Calculated properties

Crystal  Symmetry  System  Theory  Remark  Result  experiment
NiAu2  Cmmm, #65  -  r²SCAN  doubtful: two programs disagree under PBEsol  lattice constant a 4.091 Å; lattice constant b 12.18 Å  -
GeSi5  P-3m1, #164  -1% [0001] uniaxial strain  r²SCAN  -  lattice constant a 3.880 Å; lattice constant c 18.76 Å; density 2.893 g/cm³; mean distance to the nearest neighbour 2.352 Å; shortest distance from Si to its first shell of neighbours 2.341 Å; longest distance from Si to its first shell of neighbours 2.381 Å  -
Sc2HfN3  P-3m1, #164  -  r²SCAN  -  lattice constant a 3.187 Å; lattice constant c 7.816 Å; density 7.499 g/cm³; mean distance to the nearest neighbour 2.234 Å  -
HfZrO4  I41/a  +0.5% biaxial strain in the (001) plane  GGA-PBEsol  -  lattice constant a 5.074 Å; lattice constant c 10.29 Å; density 8.371 g/cm³; mean distance to the nearest neighbour 2.064 Å; shortest distance from Hf to its first shell of neighbours 2.061 Å; longest distance from Hf to its first shell of neighbours 2.061 Å  -
Sn2SbTeSe3  C2  -  r²SCAN  -  lattice constant a 14.08 Å; lattice constant b 8.327 Å; lattice constant c 9.937 Å; density 5.716 g/cm³; mean distance to the nearest neighbour 2.814 Å; β of the conventional cell 133.8 °  -
KNaPuCl6  Cm, #8  -  GGA-PBEsol  -  lattice constant a 12.26 Å; lattice constant b 7.220 Å; lattice constant c 7.058 Å; density 3.323 g/cm³; mean distance to the nearest neighbour 2.647 Å; β of the conventional cell 123.9 °  -
MgHfTiO5  Cmc2_1, #36  +1.6% (001) biaxial strain  r²SCAN  -  lattice constant a 3.924 Å; lattice constant b 10.15 Å; lattice constant c 10.04 Å; density 5.493 g/cm³; mean distance to the nearest neighbour 1.957 Å; shortest distance from Hf to its first shell of neighbours 1.992 Å  -
Mg2Ag3PdAl4  P1, #1  +2.4% [100] uniaxial strain  r²SCAN  -  lattice constant a 5.417 Å; lattice constant b 5.271 Å; lattice constant c 6.951 Å; density 5.680 g/cm³; mean distance to the nearest neighbour 2.662 Å; shortest distance from Pd to its first shell of neighbours 2.522 Å  -
ZrSnSe2S2  P-4, #81  at 1.5 GPa  r²SCAN  -  lattice constant a 5.614 Å; lattice constant c 10.84 Å; density 4.199 g/cm³; mean distance to the nearest neighbour 2.460 Å; shortest distance from Se to its first shell of neighbours 2.535 Å; longest distance from Se to its first shell of neighbours 2.539 Å  -
silicon diselenide (SiSe2)  P-3m1, #164  -  HSE06+D3  -  lattice constant a 3.458 Å; lattice constant c 6.249 Å; density 4.773 g/cm³; mean distance to the nearest neighbour 2.444 Å; shortest distance from Se to its first shell of neighbours 2.444 Å; longest distance from Se to its first shell of neighbours 2.444 Å  SiSe2 (phase not stated): density 3.665 g/cm³
W2Pd2AgAu  Imma  at 12 GPa  r²SCAN  -  lattice constant a 3.865 Å; lattice constant b 3.868 Å; lattice constant c 24.32 Å; density 16.18 g/cm³; mean distance to the nearest neighbour 2.708 Å; shortest distance from Au to its first shell of neighbours 2.734 Å  -
ordered Hf0.5Ti1.5P  I4mm, #107  -  r²SCAN  -  lattice constant a 3.622 Å; lattice constant c 14.07 Å; density 6.907 g/cm³; mean distance to the nearest neighbour 2.597 Å  -
ordered PbZr0.5Ti0.5O3  P4mm, #99  -  GGA-PBEsol  -  lattice constant a 3.994 Å; lattice constant c 8.412 Å; density 8.036 g/cm³; mean distance to the nearest neighbour 2.066 Å  -
Ti3VCo4  P4/mmm, #123  -  GGA-PBEsol  -  lattice constant a 2.927 Å; lattice constant c 11.61 Å; density 7.186 g/cm³; mean distance to the nearest neighbour 2.521 Å  -
MnPd  P4/mmm, #123  at 6 GPa  GGA-PBEsol  not the ground state  lattice constant a 2.861 Å; density 9.624 g/cm³; mean distance to the nearest neighbour 2.643 Å; shortest distance from Mn to its first shell of neighbours 2.643 Å; change in volume -3.448 %  MnPd (P4/mmm) at ambient pressure: a = 2.877, c = 3.585 Å (diffraction)
CH2ClI  Pna2_1, #33  -0.5% (001) biaxial strain  r2SCAN+D3(BJ)  -  lattice constant a 7.966 Å; lattice constant b 4.624 Å; lattice constant c 21.39 Å; density 2.974 g/cm³; mean distance to the nearest neighbour 1.435 Å; shortest distance from Cl to its first shell of neighbours 1.767 Å  CH2ClI (Pna21): a = 7.967, b = 4.87, c = 21.351 Å (180 K, diffraction, on the paper's own axes)